First-principles data

## TiMoN2 (space group P-3m1), on the lattice of HfMoN2
PBE results
avg. Fermi velocity vF: 3.230 10⁵ m/s

## InGaSb2 (space group P3m1)
PET-MAD-S 1.6 (machine-learned potential) results
volume: 32 Å3/atom

## 3C-SiC (space group F-43m), +2% strain along [001], no Poisson relaxation
HSE06@PBE results
computed electronic band gap: 2.2 eV
experiment: unstrained SiC (3C, F-43m): band gap = 2.36 eV (298 K)

## tetragonal La2CH2 (space group I-4m2), under 2 GPa
SevenNet-l3i5+D3(BJ) (machine-learned potential) results
volume: 24 Å3/atom

## ScInN2 (space group P4/mmm), +0.5% uniaxial strain along [001]
GW (G0W0 from PBE) results
computed minimum direct energy gap: 1.745 eV

## tetragonal ordered Hf0.5Zr0.25Ti0.25O2 (space group I-4)
HSE06 results
computed minimum direct energy gap: 5.332 eV

## CsAg2Cl3 (space group Cmcm)
r2SCAN results
formation energy from the elements: -1.2 eV atom⁻¹

## rocksalt ZnO
PBE+D3(BJ) results
volume: 10 Å3/atom
experiment: ZnO (P63mc): volume = 11.80 Å³/atom (diffraction)

## orthorhombic Ba4AlSn3 (space group Pmm2), +2.4% (001) biaxial strain
PBE results
near-Fermi-level density of states (DOS, window half-width ≈ 0.2 eV): 0.547 states/eV per atom
strain energy: 7.237 meV per atom
direction-averaged in-plane stress σip (positive for tension): 1.250 GPa

## Pt (space group Fm-3m), +1.6% biaxial strain in the (001) plane, other dimensions held
MEAM (force field) results
strain energy: 13.79 meV per atom
direction-averaged in-plane stress σip (positive for tension): 8.765 GPa

## tetragonal Sr2ZrSnO6 (space group I4/m)
optB88-vdW results
effective mass of electrons: 0.47 mₑ

## hexagonal ordered NaMg0.5Hg0.5 (space group P6_3/mmc)
RPBE results
elastic constant C33: 23.15 GPa
elastic constant C44: 6.95 GPa